Computed values

compound	space group	case	theory	remark	cell volume per atom [Å³ per atom]	measured
TaNbCu3Al3	P4mm	+1.5% biaxial strain parallel to (001)	HSE06	-	15.0	-
BaAg$_3$Sn	Fmm2	-	PBEsol	-	25.1	-
TiCu$_2$Al	P6$_3$/mmc	-	r2SCAN+D3(BJ)-ATM	-	13.7	TiCu2Al (Fm-3m): volume = 13.66 Å³/atom (diffraction)
Ti$_2$Al$_3$Ag$_3$	Pm	-	AM05	doubtful: the cells may differ in a second way, such as a distortion that only some of them made, so their differences needn't come from the stated change	16.1	-
Ca$_2$BiBr	R$\bar{3}$m	-1% uniaxial strain along [0001]	HSE06	-	33.3	-
HfAuAl	F-43m	-	r2SCAN	-	20.3	-
ZnMoN2	P63/mmc	-	PET-MAD-S 1.6+D3(BJ) (machine-learned potential)	-	9.6	-
V$_2$MoTe$_6$	C2/m	-1.5% uniaxial strain along [010]	rVV10	-	26.0	-
Sc6AlGaSi4	#12	-	vdW-DF3-opt2	-	18.5	-
La$_4$Zn$_3$Ga	R$\bar{3}$m	-	HSEsol+SOC	-	25.9	-
Ag$_2$HgSnSTe$_3$	Cm	-	PET-OMAD-S (machine-learned potential)	-	30.4	-
Cd6SeSTe4	C2	-	PBEsol	doubtful: it relaxed to a cell whose proportions differ from the given one's by over 8%	27.9	-